Relaxed structures from a DFT study of Ba on Nb's site in Nb2O5 (C2/c)

They can include metastable forms and reference structures, such as a clean host or a free molecule. Learned potentials proposed many of the starting structures, and made any amorphous part.

A periodic cell (BaNb19O50, charge +3), relaxed in HSE06 with forces of up to 0.17 eV/Å left:
70
Lattice="6.3972 -7.3394 0.0298 -7.8231 -2.4465 5.3619 -4.9713 -7.3394 -5.4214" pbc="T T T"
Nb -0.728 -13.639 -4.208
Nb -3.491 -10.958 -4.1
O -5.698 -7.207 -3.975
O -1.677 -10.171 -3.362
O -1.982 -14.866 -3.265
O -4.178 -9.521 -2.813
O -7.19 -9.99 -2.66
O -0.098 -12.285 -2.594
O 1.268 -11.961 -2.595
O -0.782 -7.581 -2.565
O -3.046 -11.917 -2.167
O 3.147 -9.58 -2.057
O -3.274 -6.998 -1.879
Nb -1.276 -10.881 -1.401
Nb -7.882 -8.57 -1.422
Nb -4.324 -8.463 -1.371
O -6.12 -7.859 -1.358
Nb -1.501 -6.138 -1.372
O -5.92 -12.765 -1.296
Nb 2.096 -6.008 -1.265
O 0.359 -5.435 -1.317
Nb -4.079 -13.062 -1.213
Nb 2.183 -10.951 -1.16
O 0.389 -10.161 -1.136
O -8.753 -11.991 -0.744
O -2.375 -9.438 -0.675
O -2.513 -4.558 -0.653
O -2.726 -14.421 -0.603
O 3.927 -7.055 -0.604
O 1.418 -2.789 -0.234
O -4.889 -10.04 -0.123
O -4.938 -5.179 -0.063
O -1.49 -12.04 -0.049
O 1.437 -7.552 -0.047
O -7.649 -14.555 0.087
O -7.843 -9.491 0.087
O -1.471 -2.281 0.062
O -1.427 -7.04 0.16
O -10.208 -10.397 0.496
O -4.011 -2.786 0.631
O -4.04 -12.622 0.657
O -3.889 -7.709 0.719
O 2.429 -5.167 0.65
Ba -11.501 -8.275 0.853
Nb -2.19 -8.726 1.13
O -6.758 -11.685 1.259
Nb -8.608 -10.997 1.29
Nb -8.454 -6.162 1.33
Nb -2.074 -3.77 1.346
Nb -5.083 -10.94 1.417
O -0.395 -9.234 1.355
Nb 1.425 -8.604 1.373
O -6.701 -6.837 1.371
Nb -4.911 -6.165 1.406
O -0.309 -4.343 1.444
O -3.038 -5.289 2.046
O -3.137 -10.064 2.06
O -9.43 -7.485 2.144
O -5.679 -9.545 2.617
O -5.569 -4.697 2.567
O -8.47 -5.002 2.715
O 0.44 -7.156 2.75
O -1.784 -7.621 2.892
O -4.484 -7.082 3.39
O -4.704 -2.127 3.361
O -0.538 -7.865 3.462
Nb -2.797 -11.03 4.015
Nb -2.81 -6.087 4.08
Nb -5.66 -3.671 4.052
O -7.444 -2.983 4.138

A periodic cell (BaNb19O50, charge +2, net moment 1 μB), relaxed in HSE06 with forces of up to 0.24 eV/Å left:
70
Lattice="6.3972 -7.3394 0.0298 -7.8231 -2.4465 5.3619 -4.9713 -7.3394 -5.4214" pbc="T T T"
Nb -0.78 -13.699 -4.253
Nb -3.509 -10.973 -4.1
O -5.695 -7.156 -3.922
O -1.693 -10.155 -3.357
O -1.987 -14.923 -3.276
O -4.199 -9.506 -2.827
O 1.831 -11.863 -2.684
O -0.729 -12.521 -2.556
O -7.162 -9.996 -2.603
O -0.76 -7.592 -2.556
O -3.123 -11.866 -2.139
O 3.216 -9.449 -2.058
O -3.253 -7.018 -1.867
Nb -1.277 -10.883 -1.382
Nb -7.879 -8.558 -1.406
Nb -4.323 -8.485 -1.365
Nb -1.529 -6.139 -1.376
O -5.939 -12.788 -1.267
Nb 2.247 -10.991 -1.278
O -6.112 -7.861 -1.33
Nb 2.064 -6.026 -1.275
O 0.352 -5.427 -1.335
Nb -4.102 -13.056 -1.197
O 0.405 -10.225 -1.189
O -8.743 -11.993 -0.729
O -2.385 -9.414 -0.697
O 3.926 -7.064 -0.652
O -2.696 -14.389 -0.608
O -2.459 -4.542 -0.633
O 1.417 -2.783 -0.224
O -4.864 -10.045 -0.12
O 1.451 -7.575 -0.079
O -4.912 -5.147 -0.076
O -1.518 -11.973 0.021
O -7.693 -14.558 0.115
O -7.852 -9.478 0.102
O -1.458 -2.252 0.09
O -1.403 -7.029 0.157
O -10.202 -10.407 0.498
O 2.392 -5.181 0.642
O -4.039 -12.635 0.672
O -3.875 -7.687 0.728
O -3.947 -2.756 0.749
Ba -11.502 -8.287 0.786
Nb -2.184 -8.722 1.115
O -6.75 -11.68 1.261
Nb -8.61 -11.01 1.303
O -0.398 -9.252 1.336
O -6.688 -6.822 1.337
Nb -8.45 -6.165 1.325
Nb -5.078 -10.945 1.437
Nb 1.438 -8.645 1.36
Nb -4.904 -6.134 1.388
O -0.321 -4.327 1.439
Nb -2.103 -3.741 1.373
O -3.111 -10.049 2.045
O -9.394 -7.514 2.117
O -3.039 -5.279 2.061
O -5.697 -9.514 2.57
O -5.565 -4.697 2.571
O -8.446 -5.027 2.737
O 0.456 -7.161 2.771
O -1.791 -7.594 2.868
O -0.562 -7.877 3.448
O -4.498 -7.082 3.395
O -4.709 -2.121 3.391
Nb -2.816 -11.058 4
Nb -2.847 -6.109 4.095
Nb -5.674 -3.665 4.057
O -7.434 -2.976 4.124

A periodic cell (BaNb19O50, charge +1), relaxed in HSE06 with forces of up to 0.15 eV/Å left:
70
Lattice="6.3972 -7.3394 0.0298 -7.8231 -2.4465 5.3619 -4.9713 -7.3394 -5.4214" pbc="T T T"
Nb -0.764 -13.587 -4.089
Nb -3.517 -10.962 -4.107
O -5.703 -7.157 -3.957
O -1.703 -10.174 -3.377
O -1.987 -14.947 -3.27
O -4.206 -9.474 -2.866
O 1.984 -11.782 -2.741
O -7.171 -10.003 -2.582
O -0.777 -7.595 -2.566
O -0.711 -12.502 -2.545
O -3.247 -11.81 -2.095
O 3.217 -9.398 -2.013
O -3.258 -7.012 -1.873
Nb -1.216 -11.045 -1.467
Nb -7.884 -8.539 -1.387
Nb -4.298 -8.481 -1.378
Nb -1.504 -6.108 -1.375
O -5.966 -12.784 -1.273
Nb 2.254 -10.953 -1.279
O -6.108 -7.874 -1.318
Nb 2.103 -6.044 -1.261
O 0.363 -5.453 -1.308
Nb -4.133 -13.064 -1.191
O 0.415 -10.241 -1.205
O -8.748 -11.999 -0.754
O -2.387 -9.461 -0.717
O -2.708 -14.399 -0.622
O 3.913 -7.024 -0.625
O -2.437 -4.537 -0.631
O 1.405 -2.812 -0.254
O -4.876 -10.046 -0.117
O 1.453 -7.596 -0.078
O -4.9 -5.167 -0.117
O -1.528 -12.004 0.031
O -7.694 -14.539 0.127
O -7.87 -9.485 0.108
O -1.408 -7.057 0.138
O -1.469 -2.228 0.113
O -10.213 -10.447 0.498
O -4.049 -12.631 0.689
O -3.877 -7.699 0.715
O 2.38 -5.184 0.669
Ba -11.485 -8.332 0.77
O -3.944 -2.768 0.763
Nb -2.155 -8.776 1.041
O -6.744 -11.666 1.279
Nb -8.607 -11.021 1.308
O -0.385 -9.278 1.345
Nb -5.054 -10.939 1.436
Nb 1.453 -8.644 1.369
O -6.686 -6.792 1.352
Nb -8.456 -6.127 1.368
Nb -4.889 -6.147 1.354
O -0.33 -4.323 1.429
Nb -2.107 -3.732 1.385
O -3.119 -10.053 2.043
O -3.049 -5.281 2.037
O -9.379 -7.533 2.117
O -5.557 -4.69 2.545
O -5.693 -9.498 2.575
O 0.436 -7.139 2.731
O -8.479 -5.02 2.771
O -1.799 -7.613 2.864
O -0.553 -7.855 3.434
O -4.498 -7.085 3.391
O -4.72 -2.123 3.405
Nb -5.67 -3.682 4.042
Nb -2.849 -10.972 4.065
Nb -2.852 -6.13 4.085
O -7.43 -2.978 4.124

A periodic cell (BaNb19O50, net moment 1 μB), relaxed in HSE06 with forces of up to 0.40 eV/Å left:
70
Lattice="6.3972 -7.3394 0.0298 -7.8231 -2.4465 5.3619 -4.9713 -7.3394 -5.4214" pbc="T T T"
Nb -3.519 -10.952 -4.084
Nb -0.786 -13.52 -4.02
O -5.723 -7.109 -3.929
O -1.701 -10.161 -3.377
O -1.947 -14.988 -3.285
O -4.196 -9.462 -2.879
O 1.955 -11.759 -2.784
O -7.139 -10.007 -2.602
O -0.768 -7.592 -2.585
O -0.768 -12.46 -2.509
O -3.267 -11.772 -2.063
O 3.211 -9.394 -1.985
O -3.248 -7.005 -1.894
O -4.838 -14.899 -1.786
Nb -1.298 -10.931 -1.38
Nb -7.838 -8.523 -1.394
Nb -4.218 -8.509 -1.351
Nb -1.499 -6.112 -1.385
O -5.967 -12.765 -1.278
Nb 2.237 -10.954 -1.306
O -6.064 -7.912 -1.303
O 0.351 -5.45 -1.3
O 0.402 -10.235 -1.174
Nb 2.111 -6.001 -1.247
Nb -4.119 -13.032 -1.085
O -8.768 -12.018 -0.805
O -2.415 -9.425 -0.7
O -2.442 -4.538 -0.666
O -2.622 -14.35 -0.617
O 3.916 -7.003 -0.639
O -4.915 -5.175 -0.154
O 1.409 -2.799 -0.235
O -4.885 -10.088 -0.121
O 1.461 -7.616 -0.09
O -7.711 -14.523 0.121
O -1.544 -11.965 0.077
O -7.854 -9.498 0.086
O -1.427 -7.052 0.138
O -1.457 -2.207 0.117
O -10.189 -10.442 0.484
O -3.937 -7.698 0.682
O 2.369 -5.198 0.688
O -3.921 -2.81 0.724
O -4.041 -12.618 0.758
Ba -11.495 -8.379 0.789
O -6.736 -11.673 1.295
Nb -8.587 -11.032 1.291
Nb 1.487 -8.689 1.329
Nb -2.152 -8.62 1.288
O -6.686 -6.791 1.347
Nb -4.891 -6.133 1.33
O -0.353 -9.216 1.421
Nb -8.44 -6.114 1.396
O -0.322 -4.337 1.412
Nb -2.095 -3.721 1.363
Nb -5.052 -10.89 1.473
O -3.137 -10.088 2.042
O -3.088 -5.24 1.999
O -9.379 -7.531 2.107
O -5.596 -4.652 2.503
O -5.707 -9.466 2.573
O 0.643 -6.983 2.576
O -2.182 -7.585 2.778
O -8.466 -5.022 2.812
O -4.638 -7.016 3.418
O -4.671 -2.143 3.378
Nb -2.819 -6.163 4.048
Nb -5.64 -3.687 4.024
Nb -2.835 -10.926 4.078
O -1.012 -10.272 4.154

A periodic cell (BaNb19O50, charge -1), relaxed in HSE06 with forces of up to 0.30 eV/Å left:
70
Lattice="6.3972 -7.3394 0.0298 -7.8231 -2.4465 5.3619 -4.9713 -7.3394 -5.4214" pbc="T T T"
Nb -3.529 -10.986 -4.084
Nb -0.771 -13.528 -4.028
O -5.707 -7.115 -3.944
O -1.701 -10.161 -3.381
O -1.884 -14.987 -3.272
O -4.19 -9.484 -2.871
O 1.961 -11.749 -2.748
O -7.112 -10.002 -2.595
O -0.766 -7.596 -2.577
O -0.734 -12.457 -2.522
O -3.254 -11.838 -2.112
O 3.208 -9.4 -1.982
O -3.241 -7.006 -1.896
O -4.908 -14.914 -1.545
Nb -1.318 -10.948 -1.397
Nb -7.842 -8.493 -1.357
Nb -4.215 -8.51 -1.355
Nb -1.497 -6.094 -1.378
O -6.022 -12.627 -1.328
Nb 2.213 -10.929 -1.274
O -6.044 -7.91 -1.296
Nb 2.125 -6.022 -1.268
O 0.354 -5.464 -1.299
Nb -4.207 -13.102 -1.172
O 0.375 -10.229 -1.187
O -8.78 -12.039 -0.802
O -2.424 -9.432 -0.702
O 3.924 -7.006 -0.65
O -2.455 -4.539 -0.664
O -2.512 -14.34 -0.595
O 1.415 -2.789 -0.218
O -4.883 -10.09 -0.116
O -4.926 -5.155 -0.132
O 1.459 -7.589 -0.037
O -7.68 -14.52 0.105
O -1.537 -11.946 0.083
O -7.831 -9.516 0.1
O -1.429 -7.065 0.131
O -1.46 -2.208 0.107
O -10.174 -10.442 0.491
O -4.058 -12.676 0.712
O -3.949 -7.694 0.67
O 2.394 -5.198 0.67
Ba -11.476 -8.381 0.826
O -3.933 -2.763 0.759
O -6.728 -11.691 1.301
Nb -8.578 -11.036 1.3
Nb -2.14 -8.623 1.28
Nb -4.89 -6.139 1.339
Nb -5.026 -10.943 1.448
O -0.358 -9.237 1.439
Nb 1.465 -8.624 1.413
O -6.689 -6.787 1.351
Nb -8.45 -6.124 1.362
O -0.336 -4.329 1.379
Nb -2.119 -3.692 1.375
O -3.143 -10.095 2.028
O -3.107 -5.229 1.998
O -9.364 -7.541 2.119
O -5.604 -4.655 2.518
O -5.699 -9.509 2.578
O -2.221 -7.574 2.745
O 0.632 -7.043 2.668
O -8.489 -5.02 2.782
O -4.652 -7.025 3.405
O -4.634 -2.149 3.401
Nb -2.787 -6.152 4.037
Nb -5.629 -3.687 4.035
Nb -2.826 -10.935 4.063
O -7.408 -2.954 4.122

A periodic cell (BaNb19O50, charge -3), relaxed in HSE06 with forces of up to 0.17 eV/Å left:
70
Lattice="6.3972 -7.3394 0.0298 -7.8231 -2.4465 5.3619 -4.9713 -7.3394 -5.4214" pbc="T T T"
Nb -0.764 -13.454 -4.058
Nb -3.471 -11.012 -4.079
O -5.726 -7.103 -3.991
O -1.646 -10.165 -3.39
O -1.889 -14.993 -3.279
O -4.197 -9.453 -2.889
O 2.028 -11.803 -2.664
O -7.164 -9.926 -2.564
O -0.761 -7.604 -2.592
O -0.765 -12.496 -2.466
O -6.136 -12.274 -2.129
O -3.274 -11.754 -2.082
O 3.226 -9.433 -1.943
O -3.225 -7.018 -1.868
Nb -4.34 -13.233 -1.486
Nb -1.342 -10.969 -1.386
Nb -4.228 -8.513 -1.358
Nb -7.862 -8.448 -1.366
O -6.056 -7.869 -1.297
Nb -1.476 -6.086 -1.339
Nb 2.165 -6.067 -1.307
O 0.365 -5.519 -1.328
Nb 2.219 -10.943 -1.198
O 0.381 -10.257 -1.211
O -8.667 -12.002 -0.846
O -2.429 -9.431 -0.694
O 3.906 -7.051 -0.655
O -2.694 -14.361 -0.645
O -2.427 -4.568 -0.569
O -5.811 -13.896 -0.541
O 1.558 -2.826 -0.238
O -4.903 -10.066 -0.133
O 1.466 -7.689 -0.098
O -4.934 -5.184 -0.11
O -7.993 -14.497 0.138
O -1.466 -11.934 0.111
O -7.843 -9.46 0.106
O -1.417 -7.079 0.157
O -1.483 -2.237 0.195
O -10.138 -10.486 0.497
O -3.947 -12.548 0.7
O -3.957 -7.721 0.69
O 2.304 -5.288 0.702
Ba -11.438 -8.448 0.856
O -3.926 -2.816 0.85
O -0.253 -4.262 1.149
O -6.684 -11.706 1.244
Nb -8.53 -11.044 1.286
Nb -2.131 -8.658 1.296
O -6.788 -6.776 1.292
Nb -4.97 -6.204 1.349
Nb -4.948 -11.014 1.386
O -0.36 -9.265 1.422
Nb 1.481 -8.611 1.416
Nb -8.576 -6.073 1.353
Nb -2.061 -3.831 1.575
O -3.124 -10.112 2.031
O -3.201 -5.321 1.998
O -9.394 -7.528 2.155
O -5.634 -4.68 2.511
O -5.666 -9.555 2.572
O 0.657 -7.048 2.593
O -2.172 -7.633 2.79
O -8.497 -5.047 2.825
O -4.665 -7.063 3.368
O -4.703 -2.11 3.461
Nb -2.61 -6.116 4.003
Nb -5.599 -3.724 4.035
Nb -2.833 -11 4.158
O -7.393 -3.002 4.163

A periodic cell (BaNb19O50, charge -2, net moment 1 μB), relaxed in HSE06:
70
Lattice="6.3972 -7.3394 0.0298 -7.8231 -2.4465 5.3619 -4.9713 -7.3394 -5.4214" pbc="T T T"
Nb -3.477 -10.984 -4.085
Nb -0.814 -13.557 -3.966
O -5.676 -7.038 -4.003
O -1.651 -10.182 -3.363
O -1.882 -15.015 -3.243
O -4.184 -9.467 -2.897
O 2.021 -11.794 -2.692
O -7.158 -9.937 -2.57
O -0.762 -7.608 -2.578
O -0.76 -12.515 -2.451
O -6.104 -12.27 -2.121
O -3.302 -11.821 -2.085
O 3.225 -9.429 -1.953
O -3.225 -7.019 -1.869
Nb -4.413 -13.197 -1.449
Nb -1.329 -10.958 -1.384
Nb -4.23 -8.501 -1.365
Nb -7.875 -8.47 -1.316
O -6.065 -7.884 -1.307
Nb -1.451 -6.081 -1.338
Nb 2.195 -6.062 -1.309
O 0.392 -5.521 -1.306
Nb 2.231 -10.953 -1.22
O 0.381 -10.256 -1.205
O -8.667 -12.006 -0.859
O -2.435 -9.44 -0.707
O -2.679 -14.392 -0.608
O 3.932 -7.036 -0.64
O -2.426 -4.557 -0.59
O -5.99 -13.968 -0.525
O 1.537 -2.838 -0.258
O -4.903 -10.077 -0.136
O -4.933 -5.182 -0.124
O 1.487 -7.636 -0.039
O -1.486 -11.937 0.106
O -7.836 -9.487 0.142
O -8.014 -14.43 0.173
O -1.415 -7.083 0.154
O -1.474 -2.216 0.18
O -10.138 -10.526 0.499
O -4.001 -12.602 0.657
O -3.963 -7.724 0.67
O 2.43 -5.223 0.685
O -3.925 -2.79 0.841
Ba -11.352 -8.439 0.853
O -0.247 -4.262 1.137
O -6.687 -11.707 1.262
Nb -8.53 -11.059 1.311
Nb -2.148 -8.663 1.271
O -6.778 -6.783 1.287
Nb -4.971 -6.197 1.333
Nb -8.563 -6.082 1.333
Nb -4.95 -11.022 1.382
O -0.366 -9.281 1.409
Nb 1.442 -8.625 1.435
Nb -2.058 -3.774 1.521
O -3.135 -10.12 2.021
O -3.168 -5.297 1.967
O -9.366 -7.526 2.173
O -5.618 -4.68 2.501
O -5.655 -9.55 2.579
O 0.654 -7.066 2.676
O -2.18 -7.637 2.752
O -8.503 -5.033 2.794
O -4.629 -7.045 3.362
O -4.693 -2.121 3.47
Nb -2.624 -6.065 3.899
Nb -5.611 -3.729 4.032
Nb -2.831 -10.989 4.125
O -7.393 -2.996 4.146

A periodic cell (BaNb19O50, charge +3), relaxed in DD-RSH-CAM with forces of up to 0.19 eV/Å left:
70
Lattice="6.3972 -7.3394 0.0298 -7.8231 -2.4465 5.3619 -4.9713 -7.3394 -5.4214" pbc="T T T"
Nb -0.738 -13.634 -4.215
Nb -3.488 -10.954 -4.088
O -5.716 -7.189 -3.973
O -1.679 -10.158 -3.354
O -1.987 -14.862 -3.262
O -4.165 -9.527 -2.789
O -7.209 -9.984 -2.69
O -0.103 -12.27 -2.604
O 1.258 -11.965 -2.582
O -0.808 -7.567 -2.598
O -3.059 -11.919 -2.169
O 3.135 -9.592 -2.061
O -3.276 -7.012 -1.868
Nb -1.283 -10.885 -1.403
Nb -7.888 -8.583 -1.44
Nb -4.324 -8.473 -1.358
O -6.12 -7.9 -1.363
Nb -1.509 -6.144 -1.384
O -5.911 -12.803 -1.279
Nb 2.1 -6.015 -1.255
O 0.362 -5.474 -1.323
Nb -4.07 -13.071 -1.207
Nb 2.174 -10.951 -1.152
O 0.379 -10.185 -1.131
O -8.74 -12.011 -0.734
O -2.366 -9.447 -0.656
O -2.52 -4.564 -0.66
O -2.723 -14.42 -0.603
O 3.931 -7.06 -0.593
O 1.437 -2.777 -0.206
O -1.503 -12.05 -0.071
O -4.872 -10.026 -0.096
O 1.45 -7.542 -0.029
O -4.918 -5.168 -0.039
O -1.486 -2.285 0.039
O -7.658 -14.565 0.074
O -7.858 -9.501 0.057
O -1.434 -7.043 0.137
O -10.194 -10.395 0.473
O -4.034 -12.607 0.645
O 2.423 -5.155 0.649
O -4.02 -2.772 0.617
O -3.88 -7.698 0.725
Ba -11.499 -8.282 0.873
Nb -2.189 -8.715 1.131
O -6.753 -11.641 1.263
Nb -8.608 -10.997 1.278
O -0.393 -9.204 1.343
Nb -8.454 -6.153 1.325
Nb -2.08 -3.766 1.332
Nb -5.073 -10.932 1.429
Nb 1.42 -8.598 1.377
O -6.696 -6.798 1.372
Nb -4.901 -6.157 1.418
O -0.316 -4.305 1.436
O -3.129 -10.046 2.068
O -9.415 -7.471 2.141
O -3.029 -5.282 2.051
O -5.656 -9.549 2.637
O -5.548 -4.711 2.592
O -8.49 -4.991 2.696
O 0.434 -7.177 2.778
O -1.772 -7.614 2.88
O -4.706 -2.138 3.349
O -4.481 -7.089 3.39
O -0.55 -7.877 3.456
Nb -2.798 -11.034 4.005
Nb -2.804 -6.097 4.079
Nb -5.655 -3.675 4.057
O -7.442 -3.016 4.132

A periodic cell (BaNb19O50, charge +2, net moment 1 μB), relaxed in DD-RSH-CAM with forces of up to 0.15 eV/Å left:
70
Lattice="6.3972 -7.3394 0.0298 -7.8231 -2.4465 5.3619 -4.9713 -7.3394 -5.4214" pbc="T T T"
Nb -0.8 -13.703 -4.263
Nb -3.508 -10.965 -4.092
O -5.716 -7.124 -3.915
O -1.699 -10.147 -3.353
O -1.998 -14.921 -3.27
O -4.185 -9.504 -2.806
O 1.9 -11.848 -2.683
O -0.778 -12.518 -2.571
O -7.178 -9.99 -2.621
O -0.785 -7.585 -2.586
O -3.143 -11.867 -2.138
O 3.218 -9.442 -2.058
O -3.253 -7.028 -1.855
Nb -1.299 -10.886 -1.384
Nb -7.881 -8.569 -1.418
Nb -4.32 -8.489 -1.352
Nb -1.538 -6.145 -1.387
Nb 2.258 -10.984 -1.269
O -6.112 -7.897 -1.331
Nb 2.064 -6.032 -1.271
O 0.351 -5.464 -1.345
Nb -4.09 -13.067 -1.187
O -5.931 -12.851 -1.242
O 0.391 -10.285 -1.209
O -8.722 -12.014 -0.718
O -2.382 -9.414 -0.679
O -2.696 -14.389 -0.605
O 3.921 -7.073 -0.648
O -2.456 -4.544 -0.632
O 1.434 -2.778 -0.204
O -4.85 -10.026 -0.095
O 1.461 -7.566 -0.061
O -4.892 -5.139 -0.064
O -1.539 -11.977 0.006
O -7.717 -14.572 0.108
O -7.864 -9.488 0.077
O -1.413 -7.028 0.134
O -1.475 -2.251 0.071
O -10.188 -10.414 0.475
O 2.381 -5.172 0.639
O -4.038 -12.618 0.665
O -3.867 -7.671 0.733
O -3.955 -2.74 0.746
Ba -11.506 -8.303 0.783
Nb -2.185 -8.707 1.118
O -6.744 -11.639 1.27
Nb -8.608 -11.014 1.293
O -0.396 -9.215 1.325
O -6.683 -6.779 1.335
Nb -8.448 -6.158 1.32
Nb -5.068 -10.933 1.445
Nb 1.438 -8.638 1.366
Nb -4.892 -6.121 1.391
O -0.328 -4.285 1.438
Nb -2.108 -3.734 1.365
O -3.102 -10.031 2.05
O -9.383 -7.498 2.11
O -3.031 -5.267 2.062
O -5.68 -9.517 2.586
O -5.539 -4.71 2.591
O -8.463 -5.02 2.726
O 0.449 -7.182 2.808
O -1.779 -7.594 2.857
O -0.568 -7.894 3.441
O -4.493 -7.091 3.396
O -4.712 -2.131 3.385
Nb -2.816 -11.065 3.991
Nb -2.845 -6.127 4.096
Nb -5.669 -3.671 4.062
O -7.426 -3.009 4.115

A periodic cell (BaNb19O50, charge +1), relaxed in DD-RSH-CAM with forces of up to 0.16 eV/Å left:
70
Lattice="6.3972 -7.3394 0.0298 -7.8231 -2.4465 5.3619 -4.9713 -7.3394 -5.4214" pbc="T T T"
Nb -0.784 -13.582 -4.096
Nb -3.517 -10.956 -4.095
O -5.728 -7.137 -3.955
O -1.707 -10.157 -3.371
O -1.999 -14.938 -3.261
O -4.193 -9.477 -2.84
O 2.004 -11.788 -2.719
O -0.733 -12.485 -2.571
O -7.187 -9.993 -2.606
O -0.803 -7.58 -2.599
O -3.258 -11.826 -2.103
O 3.218 -9.403 -2.02
O -3.26 -7.025 -1.86
Nb -1.224 -11.048 -1.475
Nb -7.89 -8.55 -1.399
Nb -4.298 -8.489 -1.364
Nb -1.511 -6.115 -1.384
O -5.956 -12.823 -1.255
Nb 2.262 -10.957 -1.27
O -6.111 -7.908 -1.323
Nb 2.108 -6.051 -1.254
O 0.365 -5.493 -1.314
Nb -4.124 -13.074 -1.184
O 0.413 -10.282 -1.208
O -8.737 -12.019 -0.744
O -2.382 -9.468 -0.698
O -2.711 -14.404 -0.619
O 3.911 -7.032 -0.621
O -2.436 -4.544 -0.63
O 1.419 -2.797 -0.225
O -4.862 -10.033 -0.096
O 1.466 -7.587 -0.058
O -4.876 -5.157 -0.091
O -1.539 -12.019 0.003
O -7.708 -14.55 0.112
O -7.881 -9.494 0.082
O -1.415 -7.061 0.117
O -1.483 -2.23 0.09
O -10.197 -10.443 0.475
O -4.044 -12.615 0.678
O -3.871 -7.688 0.72
O 2.371 -5.17 0.66
Ba -11.489 -8.344 0.789
O -3.947 -2.752 0.754
Nb -2.156 -8.765 1.042
O -6.739 -11.627 1.285
Nb -8.607 -11.019 1.295
O -0.383 -9.249 1.331
Nb -5.046 -10.931 1.444
Nb 1.45 -8.639 1.375
O -6.68 -6.755 1.353
Nb -8.453 -6.119 1.363
Nb -4.878 -6.138 1.366
O -0.337 -4.281 1.425
Nb -2.115 -3.723 1.374
O -3.113 -10.036 2.046
O -3.04 -5.269 2.043
O -9.366 -7.512 2.121
O -5.673 -9.504 2.591
O -5.538 -4.703 2.57
O -8.489 -5.004 2.748
O 0.425 -7.162 2.763
O -1.791 -7.609 2.855
O -0.567 -7.868 3.432
O -4.494 -7.092 3.392
O -4.722 -2.135 3.393
Nb -5.668 -3.686 4.047
Nb -2.853 -10.975 4.054
Nb -2.848 -6.14 4.084
O -7.43 -3.009 4.119

A periodic cell (BaNb19O50, net moment 1 μB), relaxed in DD-RSH-CAM with forces of up to 0.55 eV/Å left:
70
Lattice="6.3972 -7.3394 0.0298 -7.8231 -2.4465 5.3619 -4.9713 -7.3394 -5.4214" pbc="T T T"
Nb -3.52 -10.946 -4.073
Nb -0.803 -13.517 -4.028
O -5.744 -7.085 -3.926
O -1.706 -10.144 -3.371
O -1.95 -14.985 -3.278
O -4.181 -9.466 -2.857
O 1.973 -11.763 -2.762
O -7.155 -10 -2.625
O -0.792 -7.577 -2.615
O -0.792 -12.445 -2.535
O -3.28 -11.786 -2.066
O 3.212 -9.401 -1.994
O -3.246 -7.019 -1.882
O -4.834 -14.911 -1.772
Nb -1.305 -10.936 -1.389
Nb -7.838 -8.535 -1.405
Nb -1.503 -6.117 -1.391
O -5.963 -12.802 -1.26
Nb 2.241 -10.954 -1.297
Nb -4.215 -8.519 -1.337
O -6.064 -7.948 -1.307
O 0.354 -5.49 -1.303
O 0.397 -10.271 -1.179
Nb 2.116 -6.009 -1.242
Nb -4.114 -13.046 -1.083
O -8.761 -12.034 -0.8
O -2.413 -9.433 -0.69
O -2.443 -4.546 -0.666
O -2.626 -14.36 -0.612
O 3.916 -7.012 -0.636
O 1.423 -2.788 -0.208
O -4.871 -10.076 -0.097
O 1.475 -7.61 -0.069
O -4.895 -5.163 -0.131
O -7.728 -14.531 0.105
O -1.559 -11.976 0.051
O -7.865 -9.508 0.062
O -1.436 -7.054 0.12
O -1.471 -2.21 0.095
O -10.174 -10.439 0.463
O -4.039 -12.606 0.744
O -3.933 -7.685 0.681
O 2.359 -5.187 0.681
O -3.925 -2.797 0.715
Ba -11.497 -8.394 0.819
O -6.733 -11.635 1.3
Nb -8.588 -11.029 1.282
Nb 1.489 -8.683 1.337
Nb -2.151 -8.607 1.286
O -6.68 -6.753 1.345
Nb -4.881 -6.124 1.338
O -0.352 -9.185 1.413
Nb -8.436 -6.105 1.388
O -0.329 -4.296 1.408
Nb -2.103 -3.712 1.352
Nb -5.044 -10.883 1.482
O -3.134 -10.066 2.049
O -3.083 -5.228 2.002
O -9.366 -7.511 2.115
O -5.577 -4.665 2.526
O -5.689 -9.474 2.59
O 0.645 -7.003 2.602
O -2.181 -7.572 2.762
O -8.476 -5.004 2.785
O -4.636 -7.029 3.417
O -4.676 -2.153 3.369
Nb -2.82 -6.172 4.046
Nb -5.636 -3.693 4.03
Nb -2.838 -10.931 4.069
O -7.408 -2.965 4.123
